Task: estimate the r2SCAN result for stannite Ag2ZnSnS4 (+1% biaxial strain in the (110) plane).
Answer: energy relative to the unstrained cell 1.509 meV/atom and mean in-plane stress, positive in tension 1.057 GPa

Task: estimate the PBEsol result for B4 MgSe.
Answer: volume 26.1 Å³ per atom

Task: estimate the HISS+SOC result for LiAgZnSiSe3Te (space group P1).
Answer: electron effective mass 0.20 electron masses

When NaNbO3 (R-3) is measured, a = 5.343, c = 15.649 Å (time-of-flight powder neutron diffraction). When NaNbO3 (perovskite type) is measured, the density is 4.556 g/cm³ (X-ray cell volume).
Q: What does r2SCAN give for ilmenite-type NaNbO3 (space group R-3)?
A: The density is 4.251 g/cm³, the mean distance to the nearest neighbour is 1.983 Å, the lattice constant a is 5.342 Å, the lattice constant c is 15.54 Å and the mean distance from Na to its 6 nearest neighbours is 2.401 Å.

Q: What does BEEF-vdW give for Ti4MoRu3 (space group P4/mmm)?
A: The density of states within about 0.2 eV of the Fermi level is 0.646 states/eV per atom.

Q: What does PET-OMat-S (machine-learned potential) give for SbB3N4 (space group P-4m2) (remark: without LO-TO splitting)?
A: The highest zone-center phonon is 1063 cm⁻¹.

Q: What does PET-OMat-S (machine-learned potential) give for ordered Ba0.5Sr0.5ScTe3 (space group Cm)?
A: The volume is 38.4 Å³ per atom.

Q: What does r2SCAN give for LiInRuH6 (space group P312)?
A: The lowest optical phonon at the zone centre (negative if imaginary) is 81.59 cm⁻¹, the mean electronic relative permittivity is 4.928, the long-wavelength refractive index (mean over directions) is 2.220 and the birefringence (extraordinary less ordinary index) is -0.516.

Q: What does PBE0 give for LiHTe (space group Ama2)?
A: The computed band gap is 3.72 eV.

Q: What does LDA (VWN) give for MnOsAl (space group P4/nmm) (-2% uniaxial strain along [100])?
A: The computed band gap is 0.00 eV.

Q: What does r2SCAN give for PtCuAl2 (space group Cmme)?
A: The density of states within about 0.2 eV of the Fermi level is 0.201 states/eV per atom.

Q: What does r2SCAN give for GaAl5P6 (space group P-4m2)?
A: The lattice constant a is 3.868 Å, the lattice constant c is 16.40 Å, the density is 2.643 g/cm³ and the mean distance to the nearest neighbour is 2.368 Å.

Q: What does BEEF-vdW give for BaZrV2O8 (space group P-3m1)?
A: The volume is 17.4 Å³ per atom.

Task: estimate the r2SCAN result for HfCuP (space group P-6m2).
Answer: formation energy -0.81 eV per atom

Task: estimate the PBEsol result for Mg2Cd4S3Se3 (space group P2/m).
Answer: volume 20.4 Å³ per atom

Q: What does PET-OMAD-S (machine-learned potential) give for Ga6P4AsSb (space group P3m1) (remark: without LO-TO splitting)?
A: The highest zone-center phonon is 360 cm⁻¹.